First-principles data

With MACE-MPA-0 (machine-learned potential), we obtain for Ca2SeTe [R3m] a volume of 40.7 Å^3/atom.
Calculations on monoclinic lead metagermanate [Cm] with SevenNet-l3i5 (machine-learned potential) yield a heat of formation of -1.28 eV per atom.
Calculations on GaAl5P5Sb [Cm] with GFN1-xTB (tight binding) yield a lowest optical-branch frequency at the BZ center (negative for an imaginary mode) of 39.31 cm-1.
Calculations on hexagonal C2SiV [P63mc] (-1.5% uniaxial strain along [1-100]) with r²SCAN yield an a-axis length of 3.067 Å, a unit-cell parameter c of 10.54 Å, a ρ of 3.949 g/cc, an average nearest-neighbor distance of 1.894 Å, a distance from silicon to the closest atom in its first coordination shell of 1.865 Å and a distance from Si to its farthest first-shell neighbor of 1.922 Å.
With r²SCAN, we obtain for monoclinic ordered Hf0.5Ti0.5RuO4 [P2/m] an a-axis length of 4.623 Å, a lattice parameter b of 3.102 Å, a unit-cell parameter c of 9.249 Å, a ρ of 6.967 g/cc, an average nearest-neighbor distance of 1.985 Å and an angle between the a and c axes of the conventional cell of 90.03 deg.
Calculations on In4GaAlAs6 [P3m1] with PET-MAD-S 1.6 (machine-learned potential) yield a C44 of 25.03 GPa, a Poisson's ratio (Voigt–Reuss–Hill average) of 0.286, a Vickers hardness (empirical model) of 4.465 GPa, a longitudinal sound velocity v_l (polycrystalline) of 4.337 km/s, a polycrystalline transverse sound velocity of 2.376 km/s and an elastic-constant Debye temperature T_D of 264.3 K.
Calculations on orthorhombic Bi2CaO9V2 [Aea2] with PBE+U yield a net spin moment of 0.00 μB/atom.
Calculations on orthorhombic ordered Cd0.5Zn0.5O [Pmc21] with GGA-PBEsol yield a bulk elastic modulus of 122 GPa.
Calculations on HfNbTi2O8 [Pm] with RPBE yield a net spin moment of 0.06 μB/atom.
With LDA, we obtain for MoCrSi2 [P21] a D(E) averaged from about 0.2 eV below to about 0.2 eV above E_F of 0.892 states/eV per atom.
With rev-vdW-DF2, we obtain for orthorhombic ordered W0.25Mo0.75Te2 [Imm2] (+3.6% uniaxial strain along [001]) a uniaxial stress σ (positive in tension) of 3.847 GPa.
In experiments on WN (P-6m2), the formation enthalpy is -24.5 kJ/mol (δ, WC-type, 298 K). Calculations on WC-type tungsten mononitride with revPBE (remark: doubtful: it includes the strain energy of another functional's geometry) yield a heat of formation of 0.08 eV per atom.
With PBE+D3(BJ), we obtain for trigonal Mo2S6W [P3m1] (+1% uniaxial strain along [11-20]) a volume of 17.3 Å^3/atom.
With LDA, we obtain for rhombohedral CGe2Pb [R3m] (-1.6% biaxial strain in the (11-20) plane) a D(E) averaged from about 0.2 eV below to about 0.2 eV above E_F of 0.048 states/eV per atom, a strain-induced change in total energy of 6.283 meV atom⁻¹ and a mean in-plane normal stress in the tension-positive convention of -3.352 GPa.
When AlN (F-43m) is measured, the static permittivity is 8.07 (film, from the ellipsometric dielectric function). Calculations on cubic aluminum nitride [F-43m] (+1.5% biaxial strain in the (111) plane) with GGA-PBEsol yield a static relative permittivity of 8.7.
With r²SCAN, we obtain for Ni8GeSi7 [Pm] (+1.5% uniaxial strain along [100]) a D(E) averaged from about 0.4 eV below to about 0.4 eV above E_F of 0.264 states/eV per atom and a uniaxial stress σ (positive in tension) of 2.722 GPa.
With GGA-PBE, we obtain for hexagonal Ge2In4TbV6 [P6/mmm] a volume of 17.8 Å^3/atom.
Calculations on NbMoCo6 [P-6m2] (-2.4% uniaxial strain along [11-20]) with GGA-PBE yield an a-axis length of 5.133 Å, a unit-cell parameter c of 4.135 Å, a ρ of 9.708 g/cc, an average nearest-neighbor distance of 2.452 Å, a distance from niobium to the closest atom in its first coordination shell of 2.505 Å and a distance from Nb to its farthest first-shell neighbor of 2.586 Å.
With GGA-PBE, we obtain for hexagonal AgAuLi2Sn2 [P-6m2] a calculated E_g of 0.00 eV.
With GGA-PBE, we obtain for monoclinic Al2GaSb3 [Cm] (Imm2 order) an a-axis length of 7.624 Å, a lattice parameter b of 13.21 Å, a unit-cell parameter c of 4.404 Å, a ρ of 4.486 g/cc and an average nearest-neighbor distance of 2.694 Å.
With GGA-PBEsol, we obtain for monoclinic PdPtS2Se2 [P21/c] (+0.8% biaxial strain in the (001) plane) an orientationally averaged effective hole mass (harmonic average) of 0.678 m0, a strain-induced change in total energy of 0.897 meV atom⁻¹ and a mean in-plane normal stress in the tension-positive convention of 0.931 GPa.
Experiment gives SiC (R3m) a volume of 10.33 Å³/atom (diffraction). Calculations on trigonal silicon carbide [P3m1] with PET-OMAD-S (machine-learned potential) yield a volume of 10.6 Å^3/atom.
In experiments on TiO2 (rutile, P42/mnm), the formation enthalpy is -225 kcal/mol (298 K). Calculations on cubic titania [Fm-3m] with GGA-PBE (remark: doubtful: it includes the strain energy of another functional's geometry) yield a heat of formation of -2.72 eV per atom.
With GGA-PBEsol, we obtain for Sn2STe [Pm] (+1.5% biaxial strain in the (010) plane, other dimensions held) a strain-induced change in total energy of 2.451 meV atom⁻¹ and a mean in-plane normal stress in the tension-positive convention of 1.018 GPa.